Calculated properties

Sc2In3AlN6 (P3m1), +2.4% biaxial strain in the (0001) plane by HSE06 hybrid DFT => calculated minimum direct energy gap 2.454 eV, E_strained − E_unstrained 18.49 meV per atom, average of the two in-plane principal stresses (tension taken as positive) 10.70 GPa
HfCo6Sn (P4/mmm) by vdW-DF2 => calculated energy gap 0.00 eV
Ba2FeCuO4 (C2/m), at 4.5 GPa by r2SCAN meta-GGA => largest local magnetic moment (spin contribution) 2.528 μ_B
SrNb2S6 (P-31m) by HSE06 hybrid DFT => enthalpy of formation -1.20 eV/atom
Li2YbErF8 (I-4) by DFT (PBEsol) => volume per atom 11.5 Å3/atom
C6H16Al2Cl4N2 (P-1), 0.5 GPa by HSE06+D3(BJ) => electron effective mass 0.97 mₑ
In3AlB8 (P6/mmm) by r2SCAN meta-GGA => enthalpy of formation 0.36 eV/atom
NbNO2F6 (C2/m), 0.5 GPa by rev-vdW-DF2 => volume per atom 13.4 Å3/atom
CrSbF6 (R-3), at the lattice parameters of MoSbF6 by DFT (PBEsol) => largest local magnetic moment (spin contribution) 2.719 μ_B
wurtzite MnTe (P63mc), +2% biaxial strain in the (10-10) plane by WC (remark: not the ground state) => magnetization M 2.46 μB/atom
Zr2AgNi3In2 (P-4m2), uniaxially strained by -1.5% along [001] by SOGGA11 => density of electronic states g(E) within roughly 0.2 eV on either side of the Fermi level 0.731 states/eV per atom, E_strained − E_unstrained 0.784 meV per atom, σ (uniaxial, tension positive) -0.760 GPa
TaWNiAl (F-43m) by DFT (PBEsol) => B0 203 GPa
CaZnOS (P63mc) by DFT-LDA (remark: doubtful: it includes the strain energy of another functional's geometry) => enthalpy of formation -2.10 eV/atom
Pb3Sn2O7 (R-3c) by DFT (PBEsol) (remark: without LO-TO splitting) => highest phonon wavenumber at q = 0 (without LO–TO splitting) 709 1/cm
Sn3S4Se2, sheet by HSE06@PBE => calculated energy gap 1.67 eV
SnS2 (R-3m), 2 GPa by r²SCAN+rVV10 => calculated energy gap 1.49 eV [expt.: SnS2 (2H polytype, hexagonal layered, P-3m1) at ambient pressure: band gap = 2.25 eV (single crystal, 300 K, FTIR optical absorption)]
MgV2O5 (Cmcm), 12 GPa by r2SCAN meta-GGA => calculated energy gap 1.19 eV
Nb3SnO6 (P6322) by BEEF-vdW (remark: doubtful: the average over energy may be far from the value at the Fermi level itself, and can even change the other way) => density of electronic states g(E) within roughly 0.4 eV on either side of the Fermi level 0.454 states/eV per atom
Pb4SSe2Te (P2/m), 1.5 GPa by B1WC => calculated energy gap 0.67 eV
TaSe2 (R-3m), on the lattice of TaS2 by r²SCAN+D3(BJ) => elastic tensor component C33 147.7 GPa, elastic tensor component C44 31.24 GPa, isotropic Poisson ratio (VRH) 0.272
PbO (P63mc) by DFT-LDA => energy per atom referenced to the P4/nmm structure 211.3 meV per atom
CBrN (R3m) by r²SCAN+D3(BJ) => enthalpy of formation 0.38 eV/atom [expt.: CBrN (Pmmn): formation enthalpy = 32.5 kcal/mol (298 K, alkaline hydrolysis calorimetry)]
Pt5NiPdSi2 (I-4m2) by r2SCAN meta-GGA => enthalpy of formation -0.39 eV/atom
In2GaPBi2 (I-4m2), applied [001]–[110] shear of +3.6% by r2SCAN meta-GGA => density of electronic states g(E) within roughly 0.2 eV on either side of the Fermi level 0.042 states/eV per atom, E_strained − E_unstrained 3.812 meV per atom, shear stress component 1.058 GPa
Ti5Pd2NiSi8 (Pm) by DFT (PBEsol) => calculated energy gap 0.00 eV
C9H5N (P-1), 1.5 GPa by SG4 => calculated minimum direct energy gap 2.848 eV
MgAl2GeO6 (R-3) by HSE06 hybrid DFT => ρ_calc 4.121 g/cm³, mean nearest-neighbor separation 1.881 angstrom, lattice parameter a 4.850 angstrom, c-axis lattice parameter 14.65 angstrom, average distance from the Al site to its 3 nearest neighbors 1.849 angstrom
Ti2S2SeTe (Pm) by PBEsol+DMFT => calculated energy gap 0.00 eV
spinel CdIn2O4, 4 GPa by r2SCAN meta-GGA => calculated minimum direct energy gap 1.709 eV
Cd5S4Se (I4/m), +2% uniaxial strain along [001], other dimensions held by HSE06 hybrid DFT => calculated energy gap 0.94 eV
C16H4Cl4N4 (P-1), 0.5 GPa by r²SCAN+D3(BJ) => calculated energy gap 1.70 eV
AlSr2NbO6 (P4/mmm) by MACE-MPA-0 (machine-learned potential) => volume per atom 12.5 Å3/atom